With HSE06, we obtain for GaLuO3 (#63) a calculated energy gap of 5.17 eV. With evGW0@r2SCAN, we obtain for C9H11NO3 (#1) (P = 1 GPa) a calculated energy gap of 6.07 eV. Calculations on massicot (PbO) (under biaxial strain of +3.6% in the (100) plane) with DD-RSH-CAM yield a calculated energy gap of 3.34 eV. In experiments on unstrained PbO (massicot (β), Pbcm), the band gap is 2.8 eV (approximate value). Calculations on pyrite-type GeN2 (Pa-3) (-3% uniaxial strain along [111]) with r2SCANh yield a calculated energy gap of 3.98 eV. With HSE06, we obtain for Sc2S (P63mc) (at 3 GPa) a calculated energy gap of 0.00 eV. With MGGAC, we obtain for ScNbO4 (#115) (at the lattice parameters of YNbO4) a calculated energy gap of 2.39 eV. In experiments on unstrained ScNbO4 (monoclinic wolframite-type, P2/c), the band gap is 4.8 eV (powder, UV-vis diffuse reflectance). With HSE06, we obtain for Bi2GeO5 (#36) a calculated energy gap of 3.72 eV. Measurements on Bi2GeO5 (orthorhombic, Cmc21) find an optical gap of 3.35 eV (powder, nanostructure, from absorption edge near 370 nm, nanosheet microflowers, UV-vis diffuse reflectance). Calculations on C2N2 (Pbca) with GW (G0W0 from r2SCAN) yield a calculated energy gap of 9.02 eV.